Computed values

As measured, LaOCl (P4/nmm) has a = 4.119, c = 6.883 Å (298 K).
Q: What does optB88-vdW give for tetragonal LaOCl (P4/nmm)?
A: The a-axis lattice constant is 4.115 angstrom and the c lattice constant is 6.919 angstrom.

Measurements on Al (Fm-3m) find a = 4.046 Å.
Task: estimate the GGA-PBE result for fcc aluminum.
Answer: a-axis lattice constant 4.040 angstrom

Measurements on Al20LaTi2 (Fd-3m) find a = 14.771 Å (298 K, diffraction).
Task: estimate the r²SCAN+D4 result for Al₂₀LaTi₂ (Fd3̄m, no. 227).
Answer: a-axis lattice constant 14.603 angstrom

Measurements on CrB2 (P6/mmm) find a = 2.97, c = 3.07 Å (hexagonal).
Task: estimate the revTPSS result for AlB2-type chromium diboride.
Answer: a-axis lattice constant 2.947 angstrom and c lattice constant 3.015 angstrom

In the lab, TmAu (Pm-3m) shows a = 3.516 Å (diffraction).
Q: What does LAK give for CsCl-type TmAu (Pm-3m)?
A: The a-axis lattice constant is 3.576 angstrom.

Experimentally, Ag2MoO4 (Fd-3m) has a = 9.26 Å (spinel).
Task: estimate the SCAN result for beta-silver(I) molybdate.
Answer: a-axis lattice constant 9.274 angstrom

Experiment gives Bi2O3 (P21/c) a = 5.849, b = 8.164, c = 7.504 Å (alpha, monoclinic, 300 K, synchrotron powder XRD, on the paper's own axes).
Task: estimate the B3LYP result for α-bismuth trioxide (P2₁/c, no. 14).
Answer: a-axis lattice constant 5.922 angstrom, b lattice parameter 8.693 angstrom, c lattice constant 7.672 angstrom and lattice angle β 113.38 deg

As measured, Se5Th2 (Pbcn) has a = 7.922, b = 10.716, c = 7.938 Å (diffraction, on the paper's own axes).
Q: What does revPBE give for Se₅Th₂ (Pbcn, no. 60)?
A: The a-axis lattice constant is 8.063 angstrom, the b lattice parameter is 10.827 angstrom and the c lattice constant is 8.070 angstrom.

Measurements on YAlO3 (Pnma) find a = 5.32 Å (powder XRD, on the paper's own axes).
Q: What does vdW-DF-cx give for YAlO3 (Pnma)?
A: The a-axis lattice constant is 5.325 angstrom, the b lattice parameter is 7.387 angstrom and the c lattice constant is 5.183 angstrom.

As measured, GaSb (F-43m) has a = 6.096 Å (300 K).
Q: What does r²SCAN0 give for zinc-blende gallium antimonide (F4̄3m, no. 216)?
A: The a-axis lattice constant is 6.096 angstrom.

Experimentally, I6TeTl2 (P21/c) has a = 7.765, b = 8.174, c = 13.756 Å (X-ray powder diffraction, on the paper's own axes).
Q: What does vdW-DF2 give for I₆TeTl₂ (P2₁/c, no. 14)?
A: The a-axis lattice constant is 8.175 angstrom, the b lattice parameter is 8.624 angstrom, the c lattice constant is 14.264 angstrom and the lattice angle β is 124.17 deg.

When CuRbSe3Zr (Cmcm) is measured, a = 3.895 Å (single crystal, 293 K, single-crystal X-ray diffraction, on the paper's own axes).
Q: What does optB88-vdW give for CuRbSe₃Zr (Cmcm, no. 63)?
A: The a-axis lattice constant is 3.921 angstrom, the b lattice parameter is 15.137 angstrom and the c lattice constant is 10.250 angstrom.